DFT results

CaPd₂As₂ [I4/mmm], compare: mixture / RPBE / V_RPBE: 20.01 Å³/atom / RPBE formation energy: -0.683 eV per atom
Hg₂Sb₄O₅Br₄ [P2₁/c] / r2SCAN meta-GGA / calculated Kane parameter Ep for the transition across the lowest direct bandgap: 0.06 eV
Ti₂Ir₂ZnSn₂ [R3m] / r2SCAN meta-GGA / calculated Kane parameter Ep for the transition across the lowest direct bandgap: 0.26 eV
Pb₂(BO₃)F [P1] / r2SCAN meta-GGA / volume: 15.7 Å³/atom; vs lab value: Pb2(BO3)F (P63/m): volume = 15.75 Å³/atom (296 K, diffraction)